Calculated properties

rhombohedral Al1 In1 O3 (R3̄) | WC | electron effective mass 0.27 electron masses
cubic Be1 O1 (Pm3̄n) | HSE06 | calculated band gap 7.0 eV; vs measured: Be1 O1 (wurtzite, P63mc): band gap = 10.63 eV (77 K, direct)
tetragonal Ca1 Pt2 Ti1 Y1 (I4̄m2) | HSE06 | calculated band gap 0.0 eV
LaMn2Sb2 (P-3m1) | r2SCAN | density of states within about 0.2 eV of the Fermi level 0.529 states/eV per atom | shear modulus (Hill average) 29.74 GPa | Young's modulus (Hill average) 76.34 GPa | largest spin moment on one atom 4.130 μB | Poisson's ratio (Hill average) 0.284 | longitudinal speed of sound in a polycrystal 4.021 km/s
Heusler ScCu₂In (Fm3̄m) | PBEsol | density of states within about 0.2 eV of the Fermi level 0.369 states/eV per atom | mean Fermi velocity 5.953 10⁵ m/s
MgAg2SiS4 (P-42m) | MGGAC | electron effective mass 0.38 electron masses
orthorhombic Ir3 Ru1 (Fmmm) | r2SCAN | density of states within about 0.4 eV of the Fermi level 0.900 states/eV per atom
In3Ga3S3TeSe2 (P31m) | LDA | formation energy -0.5 eV per atom
monoclinic As1 Bi1 Lu2 O8 (C2), using the Lu₂BiSbO₈ cell parameters | HSE06 | calculated band gap 2.8 eV
Cs5AgCl4 (I4/mmm), +0.8% uniaxial strain along [001] | PET-MAD-S 1.6 (machine-learned potential) (remark: without LO-TO splitting) | highest zone-center phonon 136 cm⁻¹
orthorhombic Br1 Cl3 K2 O2 Os1 (Fmm2) | HSE06 (remark: doubtful: the cell and its end members may not have kept one structure) | energy of mixing from K2OsO2Cl4 and K2OsO2Br4 in the I4/mmm structure 2.460 meV/atom
orthorhombic Co3 Mn2 Tl1 (Cmmm) | PET-OMat-S (machine-learned potential) (remark: without LO-TO splitting) | highest zone-center phonon 276 cm⁻¹
monoclinic Cu1 Pt2 (C2/c), using the Al₂Cu cell parameters | r2SCAN+SOC | density of states within about 0.2 eV of the Fermi level 1.128 states/eV per atom
monoclinic Mg6 S1 Se4 Te1 (Cm) | HSE06 | calculated band gap 2.8 eV
hexagonal Al1 B2 N3 (P6₃mc), pressure: 12 GPa | WC | calculated smallest direct gap 5.075 eV
Ta2Nb2Fe (I4/mmm) | LDA | density of states within about 0.4 eV of the Fermi level 0.884 states/eV per atom | spin polarisation near the Fermi level 2.42 % | largest spin moment on one atom 0.662 μB
tetragonal Al1 Ni7 (I4/mmm), biaxially strained by +1.5% in the (100) plane | PBEsol | density of states within about 0.2 eV of the Fermi level 1.291 states/eV per atom | spin polarisation near the Fermi level -67.45 % | largest spin moment on one atom 0.481 μB | energy relative to the unstrained cell 3.586 meV/atom | mean in-plane stress, positive in tension 3.460 GPa
InGa2Ge (Pmmm) | SevenNet-l3i5 (machine-learned potential) | lowest optical phonon at the zone centre (negative if imaginary) -25.74 cm⁻¹
cubic Al1 Fe1 Hf1 Ir1 (F4̄3m) | MACE-MPA-0 (machine-learned potential) | lowest optical phonon at the zone centre (negative if imaginary) 156.1 cm⁻¹
cubic Cr1 Mo1 W2 (Fm3̄m), using the V₂MoCr cell parameters | LAK | calculated band gap 0.0 eV
Mg2SnSiN4 (I-42m) | PBEsol | electron effective mass 0.23 electron masses
tetragonal Ge1 Mn2 Pt1 (P4/mmm), uniaxial [100] strain of -3.6% | HSE12 (remark: without LO-TO splitting) | highest zone-center phonon 249 cm⁻¹
orthorhombic Co1 W1 (Pmma) | LDA (remark: without LO-TO splitting) | highest zone-center phonon 271 cm⁻¹
trigonal B3 N2 P1 (P3m1) | MACE-MPA-0 (machine-learned potential) | shear modulus (Hill average) 135.1 GPa | Young's modulus (Hill average) 345.4 GPa | elastic constant C11 372.8 GPa | elastic constant C12 132.1 GPa | elastic constant C13 203.3 GPa | elastic constant C33 626.3 GPa
CsBr3 (R-3m) | RPA@r2SCAN | formation energy -1.2 eV per atom; vs measured: CsBr3 (Pnma): formation enthalpy = -432.6 kJ/mol (298.15 K, National Bureau of Standards evaluation of measurements)
BaCa2La (P4/mmm) | BLYP (remark: doubtful: it relaxed to a cell whose proportions differ from the given one's by over 8%) | density of states within about 0.2 eV of the Fermi level 1.321 states/eV per atom | mean Fermi velocity 2.159 10⁵ m/s
rhombohedral Ir1 Li1 S1 Se1 (R3m) | PBEsol | formation energy -0.5 eV per atom
tetragonal Cd1 O3 Sr2 (I4/mmm) | B3PW91 | calculated smallest direct gap 3.548 eV
hexagonal C2 Ga1 Ge1 Ta4 (P6̄m2) | WC (remark: doubtful: it includes the strain energy of another functional's geometry) | formation energy -0.6 eV per atom
cubic Nb1 Ti1 V1 W1 (F4̄3m), biaxially strained by -1.5% in the (001) plane | PBEsol (remark: without LO-TO splitting) | highest zone-center phonon 250 cm⁻¹
rock-salt CaO (Fm3̄m), biaxially strained by -1% in the (111) plane | MS0 | volume 14 Å³ per atom; vs measured: unstrained CaO (Fm-3m): volume = 13.95 Å³/atom (298 K, diffraction)
LiBa2CuBi2 (P-6m2) | PBEsol | formation energy -0.7 eV per atom